Computed values

MS2 gives nickel orthosilicate [Fd-3m, no. 227] a maximum site-projected spin moment of 1.679 Bohr magnetons. As measured, Ni2SiO4 (Pnma) has an ordered moment of 2.03 μB (for Ni, 2 K, neutron powder diffraction).
DFT-PBEsol predicts that the (100) surface of MgFeF4 [Cmmm] (13.4 Å film) has a maximum site-projected spin moment of 3.686 Bohr magnetons.